Simulation summary

Formula  Symmetry  System  Theory  Remark  Result  observed
HfTiPd4Al2  P-6m2  -  PET-OMat-S (machine-learned potential)  -  lowest ω_opt(Γ) (< 0 if imaginary) 69.91 cm⁻¹  -
Cd7S2Se3Te2  R3m, no. 160  -  GGA-PBEsol  -  atomic volume 28.7 A^3/atom  -
Nb2Ca2O7  Cmc21, no. 36  -  HISS  -  calculated band-gap energy 5.23 eV  Nb2Ca2O7 (phase not stated): band gap = 4.3 eV (powder)
AlCdCuS3  Cm, no. 8  (001) in-plane biaxial strain of +2%, no out-of-plane cell relaxation  optB88-vdW  -  strain energy 7.681 meV/atom; average in-plane stress (tensile positive) 2.752 GPa  -
NbGaBa2O6  Fm-3m, no. 225  -  RPA@r2SCAN  -  E_form -2.95 eV/atom  -
YNbO4  I41/amd  -  PET-MAD-S 1.6 (machine-learned potential)  -  shear modulus (VRH average) 45.45 GPa; VRH Young's modulus 122.3 GPa; elastic constant C11 232.7 GPa; elastic constant C12 70.46 GPa; elastic constant C13 78.22 GPa; elastic constant C33 268.9 GPa  -
Mg2Y3Sc  P4/mmm  -  GGA-PBEsol  -  E_form -0.04 eV/atom  -
RbCsGe2F6  Pm, no. 6  in the unit cell of CsKGe2F6  PET-MAD-S 1.6 (machine-learned potential)  -  lowest ω_opt(Γ) (< 0 if imaginary) 31.86 cm⁻¹  -
BN  F-43m  -1.2% uniaxial strain along [001]  GGA-PBEsol  -  lowest ω_opt(Γ) (< 0 if imaginary) 1058 cm⁻¹; isotropic average of the lattice thermal conductivity tensor at 300 K 933.5 W m-1 K-1; κL perpendicular to c at 300 K 941.7 W m-1 K-1; lattice thermal conductivity in the c direction at 300 K 917.0 W m-1 K-1; average lattice thermal conductivity of the isotopically pure crystal at 300 K 1959 W m-1 K-1  unstrained BN (cubic, F-43m): thermal conductivity = 6 W/(cm K) (polycrystal); unstrained BN (zincblende, F-43m): thermal conductivity = 7.4 W/(cm K)
Zn5S2Se3  R3m, no. 160  -  PET-OMat-S+D3(BJ) (machine-learned potential)  -  isotropic average of the lattice thermal conductivity tensor at 300 K 13.21 W m-1 K-1; κL perpendicular to c at 300 K 14.34 W m-1 K-1; lattice thermal conductivity in the c direction at 300 K 10.95 W m-1 K-1; average lattice thermal conductivity of the isotopically pure crystal at 300 K 13.78 W m-1 K-1  -
Nb2MgO6  C2/m, no. 12  -  r²SCAN  -  hole effective mass (harmonic mean over directions) 2.386 m_e; energy difference ΔE with respect to the Pbcn phase 72.65 meV/atom  -
B1 CaO  -  -3% equibiaxial strain in (111)  r²SCAN  -  atomic volume 13.3 A^3/atom  unstrained CaO (Fm-3m): volume = 13.91 Å³/atom (diffraction)
half-Heusler HfPtGe  F-43m  -  mTASK  -  electron band mass 0.97 m_e  -
KCsSb2O4  C2, no. 5  -  DFT-LDA  doubtful: it relaxed to a cell whose proportions differ from the given one's by over 8%  atomic volume 20.7 A^3/atom  -
Ga2MgSe4  P-42m, no. 111  -  SOGGA  -  elastic constant C33 49.76 GPa; elastic constant C44 21.59 GPa; VRH Poisson's ratio 0.300; vL (polycrystal) 3.780 km s⁻¹; speed of sound (shear waves, polycrystal) 2.022 km s⁻¹; elastic Debye temperature θD 231.5 K  -
Ti3Si  Pm-3n, no. 223  -  GGA-PBEsol  -  DOS within ~0.2 eV of EF 1.466 states/eV per atom  -
MnV2  I4/mmm, no. 139  -0.5% equibiaxial strain in (110)  r²SCAN  -  DOS within ~0.2 eV of EF 0.463 states/eV per atom; mean Fermi velocity ⟨vF⟩ 5.167 10⁵ m/s; strain energy 0.675 meV/atom; average in-plane stress (tensile positive) -1.880 GPa  -
AlCu2LaMg  I-4m2, no. 119  -  HSE  -  calculated band-gap energy 0.00 eV  -
CuPt6Sc  P4/mmm, no. 123  -  HSE  -  calculated band-gap energy 0.00 eV  -
Mg2AlIn3O8  R-3m  -  GGA-PBEsol  -  elastic Debye temperature θD 508.6 K  -
BeB2C2  Pnnm, no. 58  -  DFT-LDA  doubtful: it includes the strain energy of another functional's geometry  E_form 0.03 eV/atom  -
NiCrBaAs2  I-4m2, no. 119  at 16 GPa  optPBE-vdW  -  net spin moment 0.37 μ_B/atom  -
A15 V3Ga  Pm-3n  +1.5% biaxial strain in the (001) plane  r²SCAN  without LO-TO splitting  highest Γ-point phonon frequency 265 cm⁻¹  -
AgLi4Y  F-43m, no. 216  -  HSE  -  lowest ω_opt(Γ) (< 0 if imaginary) 72.12 cm⁻¹  -
HfRb2Cl4Br2  I4/m, no. 87  -  r²SCAN  -  E_form -2.20 eV/atom  -
LaGaCO  R-3m  -  SevenNet-l3i5+D3(BJ) (machine-learned potential)  -  shear modulus (VRH average) 60.49 GPa; VRH Young's modulus 157.7 GPa; elastic constant C11 204.1 GPa; elastic constant C12 81.26 GPa; elastic constant C13 107.0 GPa; elastic constant C33 209.6 GPa  -
delafossite AlCuO2  R-3m, no. 166  uniaxial strain ε = -1% along [0001]  CAM-B3LYP  -  calculated band-gap energy 6.98 eV  -
CsLi2VO4  I-42m  -  r²SCAN  without LO-TO splitting  highest Γ-point phonon frequency 824 cm⁻¹  -
RbKAuAs  Ama2  -  PET-OMAD-S (machine-learned potential)  -  B0 20 GPa  -
LiMgSeCl  R3m  -  GGA-PBEsol  -  B0 31 GPa  -
CuAgAu2  Immm, no. 71  -  r2SCAN+rVV10  -  DOS within ~0.2 eV of EF 0.251 states/eV per atom; mean Fermi velocity ⟨vF⟩ 11.59 10⁵ m/s  -
ZrLa2CaO6  R-3, no. 148  -  MACE-MPA-0 (machine-learned potential)  -  E_form -3.48 eV/atom  -